DFT results

[r²SCAN] MgPt5Ag2 in C2/m, no. 12: unit-cell edge length a = 5.599 Å, lattice parameter b = 5.599 Å, lattice constant c = 8.477 Å
[SOGGA] monoclinic Cu2SiS3, Fe incorporated on the Si sublattice, site fraction 1/6: net magnetic moment of the simulation cell (spin only) = 4 μ_B, largest local spin magnetic moment μ_spin = 3.138 μ_B
[PET-OMat-S (machine-learned potential)] Mg12InSn3 in P4/mmm, no. 123, neutral Sn antisite on the Mg site (site 3 of 5), 32-atom cell, chemical potentials of the pure elements: E_form = 0.11 eV
[r²SCAN] Pd3NiSi4 in Pm, no. 6, Ga incorporated on the Si sublattice (site 2 of 4), site fraction 1/16: unit-cell edge length a = 5.517 Å, lattice parameter b = 3.389 Å, lattice constant c = 6.044 Å, ⟨dNN⟩ (dopant site, 8-fold coordination) = 2.602 Å, relative change in volume per atom = 0.356 %
[HSE06] Zn4P2Sb3As3 in P1, no. 1 (remark: doubtful: it includes the strain energy of another functional's geometry): E_form = -0.07 eV per atom
[r²SCAN] Ru3Co2Cu (010) in Amm2, no. 38, t_film = 7.9 Å (remark: doubtful: it includes the strain energy of another functional's geometry): surface energy γ = 2.61 J/m^2
[HISS] LaPd2Ga in R-3m, no. 166: DOS within ~0.2 eV of EF = 0.427 states/eV per atom, ⟨vF⟩ = 6.696 10⁵ m/s
[GGA-PBEsol] BaZn3Ga4 in P4/mmm, no. 123 (remark: doubtful): DOS within ~0.4 eV of EF = 0.384 states/eV per atom
[GGA-PBEsol] Hf3Ta2C5 in C2/m, no. 12, neutral Hf antisite on the Ta site, periodic cell with 30 atoms: DOS within ~0.4 eV of EF = 0.242 states/eV per atom
[HSE12s] Y6RuSb2 (10-10) in P-62m, no. 189, t_film = 21.1 Å (remark: doubtful: it includes the strain energy of another functional's geometry): surface energy γ = 0.79 J/m^2
[mTASK] YAsSe (010) in Pnma, no. 62, t_film = 7.7 Å: calculated electronic band gap = 0.68 eV
[GGA-PBEsol] LaCoGa6 in P4/mmm, no. 123, Al incorporated on the Ga sublattice (next to 2 Co and 3 Ga), site fraction 1/24: DOS within ~0.4 eV of EF = 0.406 states/eV per atom
[MACE-MPA-0 (machine-learned potential)] LaSb2 (lanthanum diantimonide) in P2_1/c, no. 14, (010)-oriented surface, t_film = 7.3 Å: surface energy γ = 0.52 J/m^2
[r²SCAN] BaCuCrTe3 (010) in P2_1/m, no. 11, t_film = 8.4 Å: workfunction = 4.17 eV
[r²SCAN] CdFe2O4 (cadmium iron oxide) in I4_1/amd, no. 141, neutral interstitial F, periodic cell with 28 atoms: maximum change in position of a host atom = 0.891 Å
[HISS] Sb3AsS6, neutral As-on-Sb antisite (3-fold site) in a sheet, 40-atom cell (remark: doubtful): ionization potential (IP) = 6.06 eV
[GGA-PBEsol] SrScSb in P4/nmm, no. 129, Hf incorporated on the Sc sublattice, site fraction 1/8: unit-cell edge length a = 4.507 Å, lattice constant c = 8.565 Å, ⟨dNN⟩ (dopant site, 8-fold coordination) = 3.065 Å, relative change in volume per atom = -0.447 %
[r²SCAN] VAlO3 in P21/m, (001) surface, 14.0 Å film (remark: not the ground state): surface energy γ = 0.67 J/m^2
[HSE06] MgPb3Sn2Te6 in P-1, neutral Pb vacancy (site 2 of 2), 36-atom cell: calculated largest spacing between adjacent energy levels near the Fermi level = 0.953 eV, calculated ε(lowest unoccupied) − ε(highest occupied) = 0.000 eV
[MACE-MPA-0 (machine-learned potential)] Co8Ga7Ni in Cmmm, middle pair: pair interaction energy (negative = attractive) = 0.069 eV
[mBEEF] Ra2ZrO4 in I4/mmm, neutral Zr vacancy, 35-atom cell: net magnetic moment of the simulation cell (spin only) = 3.999 μ_B, largest local spin magnetic moment μ_spin = 0.694 μ_B
[r²SCAN] MnFe6Pt2Ni in P4mm (remark: doubtful: it includes the strain energy of another functional's geometry): E_form = -0.05 eV per atom
[r²SCAN] CaPtAs in P-6m2, (11-20) surface, 4.2 Å film: mean nearest-neighbour distance = 2.556 Å, extent of the slab's atomic coordinates along the surface normal = 3.088 Å, minimum distance between any two atoms = 2.394 Å
[r²SCAN] Cs6TaNbPo8 in P-43m, no. 215: calculated electronic band gap = 1.44 eV
[PET-OMat-S (machine-learned potential)] MnNi4Ge in C2/m, no. 12: polycrystalline shear modulus in the Voigt-Reuss-Hill approximation = 64.04 GPa, Hill Young's modulus EH = 168.8 GPa, ν (Hill average) = 0.318, polycrystalline longitudinal sound velocity = 5.236 km s⁻¹, aggregate shear-wave velocity VS = 2.706 km s⁻¹, ΘD (elastic) = 400.0 K
[rVV10] Mg2NiBr6 in C2/m: largest local spin magnetic moment μ_spin = 1.421 μ_B
[HISS] Ta5Nb2MoC8 in Pm, no. 6: DOS within ~0.4 eV of EF = 0.503 states/eV per atom
[GGA-PBEsol] τ4-FeAl3Si2 in Pbcn, no. 60, Ge incorporated on the Al sublattice (10-fold site), site fraction 1/12: substitution energy E_sub = 0.57 eV
[TM] LaFAt2 in R3m, no. 160, free-standing 2D crystal, 1-layer: ionization potential (IP) = 5.76 eV
[LAK] K2MnH6 in Fm-3m, no. 225, Al incorporated on the Mn sublattice, site fraction 1/4: net magnetic moment of the simulation cell (spin only) = 10 μ_B, largest local spin magnetic moment μ_spin = 3.192 μ_B
[HSE06] Lu2C3N6 in R32, no. 155: V/N = 15.4 Å³/atom [observed: volume 15.16 Å³/atom (293 K, diffraction)]
[vdW-DF2] Ru2Rh2Co3 (11-20) in R3m, no. 160, t_film = 3.9 Å: magnetic moment per atom = 0.86 μB per atom